DFT results

orthorhombic Au2Cu2Ga in Cmc21 / r²SCAN / average net Bader charge per Cu atom 0.21 e / average net Bader charge per Au atom -0.50 e / average net Bader charge per Ga atom 0.58 e
AgVO3 in Cmcm / r²SCAN / NN V–O separation 1.62 Å / NN Ag–O separation 2.18 Å
orthorhombic MgNi6Zn5 in Immm / r²SCAN / width of the hyperbolic frequency range 0.00 eV / mean imaginary part of the interband dielectric function from 800 to 2500 nm 23
orthorhombic Au3Ga8Mg3 in Immm / r²SCAN / plasma frequency 4.64 eV / rms Fermi velocity ⟨v_F²⟩^(1/2) 8.58 ×10⁵ m/s / interconnect figure of merit ρλ 21.0 ×10⁻¹⁶ Ω m² / smallest principal plasma frequency 4.00 eV / ω_p,max 5.55 eV / resistivity × MFP along the best axis 15.5 ×10⁻¹⁶ Ω m²
trigonal Cu2ScSn2Zr in P3m1 / r²SCAN / average Bader volume per Sc atom 11.9 Å³ / average Bader volume per Zr atom 16.3 Å³ / average Bader volume per Cu atom 16.8 Å³ / average Bader volume per Sn atom 25.8 Å³
CeZn in Pm-3m / r²SCAN / maximum spin moment within an atomic sphere 1.08 μ_B [experiment: ordered moment 1.91 μB (single crystal, for Ce, 8 K, single-crystal neutron diffraction)]
tetragonal Al2InPd9 in P4/mmm / r²SCAN / lightness in the CIE L*a*b* color space 85 / redness (a*) -3 / CIELAB b* (+ yellow, − blue) 3 / CIELAB chroma 5
hexagonal AuZn3 in P63/mmc / r²SCAN / mean imaginary part of the interband dielectric function from 800 to 2500 nm 15
monoclinic Fe4Gd3O12Y in Pm / r²SCAN+U / net magnetization 0.35 μB/atom
rhombohedral As2STe2 in R-3m / r²SCAN+rVV10 / hole effective mass in the ab plane 0.36 mₑ / hole effective mass along the c axis 0.39 mₑ
monoclinic Ba2O6PuRb3 in C2/m / r²SCAN / size of the spin moment per plutonium atom with spin-orbit interaction included 2.60 μ_B
orthorhombic AuRhS3Sn in Cmcm / r²SCAN / C_abs/V of a small sphere in water (400–700 nm) 13 μm²/μm³ / C_abs/V of a small sphere in water (700–1350 nm) 4.2 μm²/μm³
monoclinic As4Hf3Ni2Pd2 in Pm / r²SCAN / DOS(E_F) 0.081 per eV per atom
MgNb4VO12 in P1 / r²SCAN+U / elastic modulus c24 16.7 GPa / elastic modulus c25 -1.2 GPa / elastic modulus c26 -0.2 GPa / elastic modulus c34 10.3 GPa / elastic modulus c35 -1.3 GPa / elastic modulus c36 -0.4 GPa
monoclinic C6H6N2O in P21/c / r²SCAN+rVV10 / principal EFG component V_zz at the O site -14.6 ×10²¹ V/m² / O quadrupolar asymmetry parameter η_Q 0.41 / O quadrupolar coupling constant C_Q (absolute value) 9.02 MHz / O NQR frequency ν_NQR (highest line) 2.62 MHz
tetragonal Cu3Ni4Ti in I4/mmm / r²SCAN / volume per atom 11.3 A^3/atom
Ca5Pt3 in I4/mcm / r²SCAN (remark: elastically unstable) / elastic modulus c11 105 GPa / elastic modulus c12 44.3 GPa / elastic modulus c13 32.6 GPa / elastic modulus c33 74.6 GPa / elastic modulus c44 -7.9 GPa / elastic modulus c66 33.9 GPa
stannite CdCu2Se4Sn / r²SCAN / real part of the relative permittivity at 633 nm 6.1 / imaginary part of the dielectric function at 633 nm 4.6
IrCu4Zn4 in I4/mmm / r²SCAN / DOS(E_F) 0.33 per eV per atom
orthorhombic Na2O6PbTe in Pnn2 / HSE / calculated electronic band gap 2.63 eV
hexagonal Ni2SbSc in P63/mmc / r²SCAN / real part of the relative permittivity at 633 nm 0.66 / imaginary part of the dielectric function at 633 nm 12
monoclinic Cs2O12UW3 in P2/m / r²SCAN+U / volume per atom 16.4 A^3/atom
monoclinic AsBaBi in P21/m / r²SCAN+rVV10 / Ba 5d partial density of states at the Fermi level per eV per Ba atom 0.23 / Bi 6s partial density of states at the Fermi level per eV per Bi atom 0.028 / Bi 6p partial density of states at the Fermi level per eV per Bi atom 0.46 / As 4s partial density of states at the Fermi level per eV per As atom 0.032 / As 4p partial density of states at the Fermi level per eV per As atom 0.33
hexagonal Si3Ti3V2 in P63/mcm / r²SCAN / d ln M/d ln V 5.89 / inverse volume compressibility 160 GPa